First-principles data

crystal, symmetry, case, expt., method, remark, result
BaSrNb2O6, I4/mmm, "H substituting for O, 1 in 18", -, DFT (PBEsol), -, density of states within about 0.4 eV of the Fermi level 0.296 states/eV per atom
MoSeTe, "R3m, no. 160", "two-dimensional structure, 3-layer slab", -, r²SCAN+D3(BJ), doubtful, ionization energy 5.67 eV
AgInSe2, "P3m1, no. 156", -, AgInSe2 (I-42d): volume = 27.00 Å³/atom (diffraction), MACE-MPA-0 (machine-learned potential), -, volume 29.3 Å³/atom
C15 YFe2, -, "lutetium at the yttrium position (Lu_{Y}), sublattice concentration 1/8", -, DFT (PBE), -, substitution energy -0.29 eV
CrFeCoZn, "F-43m, no. 216", "(110) facet, 8.2 Å thick film", -, DFT (PBEsol), doubtful, net magnetic moment 0.99 μB/atom
Ga5AlPAs5, "Pm, no. 6", "iron at the gallium position (Fe_{Ga}) (site 1 of 5), sublattice concentration 1/10", -, revPBE, doubtful: it includes the strain energy of another functional's geometry, substitution energy 1.73 eV
γ-TiAl, "P4/mmm, no. 123", -, -, r2SCAN meta-GGA, -, density of states within about 0.4 eV of the Fermi level 0.792 states/eV per atom
LiAgBa2F6, "Fm-3m, no. 225", -, -, HSE06@PBE, -, calculated band gap 4.61 eV
Mg2SiO4, P-3m1, "F substituting for O (site 1 of 2), 1 in 24", -, DFT (PBEsol), -, net spin moment of the cell 1 μB; largest spin moment on one atom 0.116 μB
Na2WO4, "Fd-3m, no. 227", -, -, r2SCAN meta-GGA, -, calculated band gap 5.49 eV
HfSnO4, "Pmn21, no. 31", "lead at the tin position (Pb_{Sn}), sublattice concentration 1/4", -, DFT (PBE), -, lattice constant a 3.251 Å; lattice constant b 9.769 Å; lattice constant c 4.876 Å; mean distance from the doped site to its 6 nearest neighbours 2.183 Å; change in volume per atom 1.908 %
W2MoSi6, "C2/m, no. 12", "(100) facet, 15.6 Å thick film", -, DFT (PBEsol), -, density of states within about 0.2 eV of the Fermi level 0.335 states/eV per atom